{"formula": "Ag2 Ga2 S5 Zn1", "sg": "Cm, no. 8", "case": "keeping the Ag₂ZnIn₂S₅ lattice", "xc": "r²SCAN", "calculated bandgap [eV]": 0.65}
{"formula": "Ni8 Zn1", "sg": "I4/mmm, no. 139", "case": "uniaxial strain ∥ [110]: -1%", "xc": "HSE", "calculated bandgap [eV]": 0.00}
{"formula": "H6 Li1 Mn1 Rb2", "sg": "P3̄m1, no. 164", "xc": "CAM-B3LYP", "calculated bandgap [eV]": 6.39}
{"formula": "Al1 As1 S1 Si1", "sg": "P3m1, no. 156", "case": "+0.5% (0001) biaxial strain", "xc": "optB88-vdW", "calculated bandgap [eV]": 1.27}
{"formula": "Al2 Ga1 N4 Sc1", "sg": "Cmmm, no. 65", "xc": "HLE16", "calculated bandgap [eV]": 2.37}
{"formula": "Mo2 Se6 Ti1", "sg": "P3m1, no. 156", "case": "applied [11̄00]–[112̄0] shear of +5.4%", "xc": "GFN1-xTB (tight binding)", "calculated bandgap [eV]": 0.00}
{"formula": "antiperovskite Ca₃SnO", "case": "uniaxial ε_[111] = +1.5%, ε_⊥ = 0", "xc": "HSE", "remark": "doubtful", "calculated bandgap [eV]": 0.47}
{"formula": "pyrite platinum pernitride", "case": "+1.6% (001) biaxial strain, out-of-plane dimension fixed", "xc": "WC", "calculated bandgap [eV]": 1.40}
{"formula": "Al1 In3 O12 Y4", "sg": "P1̄, no. 2", "xc": "OFR2", "calculated bandgap [eV]": 3.25}
{"formula": "Mn1 Ni1 Y1", "sg": "Pmma, no. 51", "xc": "HSE", "calculated bandgap [eV]": 0.00}
{"formula": "Cr1 Rh1", "sg": "R3̄m, no. 166", "xc": "GGA-PBEsol", "remark": "not the ground state; doubtful", "calculated bandgap [eV]": 0.00}
{"formula": "C₂₀H₁₆Br₂", "sg": "P1̄, no. 2", "case": "+1.6% (001) biaxial strain", "xc": "HSE06+D3", "calculated bandgap [eV]": 4.26}
{"formula": "PbZn2SnTe4", "sg": "Pmmm", "xc": "GGA-PBEsol", "calculated bandgap [eV]": 0.00}
{"formula": "Au4S3", "sg": "I41/amd", "xc": "HSE", "calculated bandgap [eV]": 0.00}
{"formula": "CuAgAl2S2Te2", "sg": "C2", "case": "P1 order with 50% unlike pairs", "xc": "HSE", "calculated bandgap [eV]": 1.95}
{"formula": "Co3 Se6 V1", "sg": "R3̄, no. 148", "xc": "HSE", "calculated bandgap [eV]": 0.00}
{"formula": "Sn2 Te1", "sg": "Cmcm, no. 63", "xc": "rVV10", "calculated bandgap [eV]": 0.00}
{"formula": "Cs1 I3 In1", "sg": "R3̄, no. 148", "case": "+0.75% (0001) biaxial strain", "xc": "HSE", "calculated bandgap [eV]": 0.00}
{"formula": "As4 Hg1 Mg1 Pb2", "sg": "I4̄, no. 82", "case": "+1% (001) biaxial strain, out-of-plane dimension fixed", "xc": "r²SCAN", "calculated bandgap [eV]": 0.00}
{"formula": "Al3 Ga1 N3 P1", "sg": "P1, no. 1", "xc": "PBE0", "calculated bandgap [eV]": 1.82}
{"formula": "Pb3 Sr1", "sg": "Pm3̄m, no. 221", "xc": "mBEEF", "calculated bandgap [eV]": 0.00, "lab value": "band gap = 0 eV (a metal, no gap)"}
{"formula": "Br4 Cs1 Cu2 Tl1", "sg": "I222, no. 23", "xc": "GGA-PBEsol", "calculated bandgap [eV]": 2.55}
{"formula": "Mn2Ga5", "sg": "P4/mbm", "case": "+2.4% biaxial strain in the (110) plane", "xc": "HSE", "calculated bandgap [eV]": 0.00}
{"formula": "Al3 Cu3 Rh1", "sg": "R3m, no. 160", "xc": "AM05", "calculated bandgap [eV]": 0.00}